At the r2SCAN level, RuPdGe2 (Pmn21) (+1.5% biaxial strain in the (100) plane) shows an average volume per atom of 15.5 Å³ per atom. At the PBE level, MgZn5S6 (Cm) shows an average volume per atom of 20.7 Å³ per atom. Measurements on unstrained MgCo6P4 (P-6m2) find a volume of 11.62 Å³/atom (diffraction). According to PET-OMAD-S (machine-learned potential), MgCo6P4 (P-6m2) (-1% uniaxial strain along [0001]) has an average volume per atom of 11.0 Å³ per atom. According to MACE-MPA-0+D3(BJ) (machine-learned potential), Ga$_{4}$Al$_{4}$N$_{7}$P (Cm) (-2.4% biaxial strain parallel to (010)) has an average volume per atom of 11.6 Å³ per atom. At the Tersoff (force field) level, ordered Ge$_{0.625}$Si$_{0.375}$ (P3m1) (under 0.5 GPa) shows an average volume per atom of 21.5 Å³ per atom. According to MACE-MPA-0 (machine-learned potential), cobalt nickel silicide (Co$_{2}$NiSi$_{6}$) (C2/m) (Immm ordering) has an average volume per atom of 13.1 Å³ per atom. At the MACE-MPA-0 (machine-learned potential) level, intermetallic YCoGa$_{5}$ (P4/mmm) shows an average volume per atom of 17.5 Å³ per atom. In experiments on PbTe (Fm-3m), the volume is 33.90 Å³/atom (diffraction). At the WC level, lead(II) telluride (P6$_{3}$/mmc) shows an average volume per atom of 41.3 Å³ per atom. As measured, LaZn (Pm-3m) has a volume of 26.37 Å³/atom (diffraction). At the r2SCAN level, CsCl-type LaZn shows an average volume per atom of 26.4 Å³ per atom. At the SevenNet-0 (machine-learned potential) level, magnesium zinc oxide (MgZn$_{5}$O$_{6}$) (C222) (uniaxial strain ∥ [001]: -3%) shows an average volume per atom of 12.3 Å³ per atom. According to Stillinger-Weber (force field), ordered ZnS$_{0.6}$Se$_{0.4}$ (Cm) has an average volume per atom of 21.1 Å³ per atom. Experimentally, Si (Fd-3m) has a volume of 20.02 Å³/atom (298 K, diffraction). According to LAK, diamond cubic silicon (Fd$\bar{3}$m) has an average volume per atom of 20.4 Å³ per atom. Experiment gives SiO2 (Fd-3m) at ambient pressure a volume of 15.04 Å³/atom (diffraction). According to Tersoff (force field), SiO2 (Fd-3m) (at 4.5 GPa) has an average volume per atom of 17.6 Å³ per atom. At the PBEsol level, BaCaAg2Si2 (Pmm2) shows an average volume per atom of 24.6 Å³ per atom. At the PBEsol level, intermetallic ScTaNb$_{2}$Mn$_{2}$ (Imm2) shows an average volume per atom of 15.9 Å³ per atom. According to WC, ordered Cs$_{0.5}$Li$_{0.5}$Te$_{0.25}$Se$_{0.75}$ (P3m1) (under 0.5 GPa) has an average volume per atom of 33.4 Å³ per atom.